First-principles data

Compound & Space group & Theory & Average volume per atom [Å³/atom] & measured \\
\hline
Fe₃PtNi₂ & No. 123 & SevenNet-0 (machine-learned potential) & 12.2 & - \\
TaWN₂ & No. 7 & r²SCAN+SOC & 10.5 & - \\
In₂AsBi & No. 122 & PBEsol & 32.7 & - \\
CsKSiH₆ & No. 216 & r2SCAN & 15.5 & - \\
UCoSn & No. 189 & PBEsol & 18.5 & - \\
ZrTi₂SiO₈ & No. 65 & rigid-ion Morse (force field) & 10.5 & - \\
YSeF & No. 194 & r²SCAN+SOC & 18.3 & YSeF (Pnma): volume = 21.28 Å³/atom (diffraction) \\
Nb8Ni3Pt & I4mm & PBEsol & 15.6 & - \\